{"compound": "coesite (SiO2)", "space_group": "C2/c", "experiment": "SiO2 (P3121): band gap 8.6 eV (XPS valence edge plus core-level electron energy loss onset)", "method": "GW (G0W0@r²SCAN)", "computed widest gap near the Fermi level [eV]": 8.997, "computed gap between filled and empty levels [eV]": 8.997}
{"compound": "m-zirconium dioxide", "system": "Mg_Zr center, 1 out of 8", "experiment": "undoped ZrO2 (monoclinic, P21/c): band gap 5.83 eV (direct)", "method": "HSE06", "computed widest gap near the Fermi level [eV]": 3.157, "computed gap between filled and empty levels [eV]": 1.894, "net spin moment of the cell [μB]": 2, "largest spin moment on one atom [μB]": 0.816}